DFT results

tetragonal calcium tungstate | hybrid DFT (HSE06) | V/N: 13.2 A^3/atom [lab value: volume 13.04 Å³/atom (298 K, diffraction)]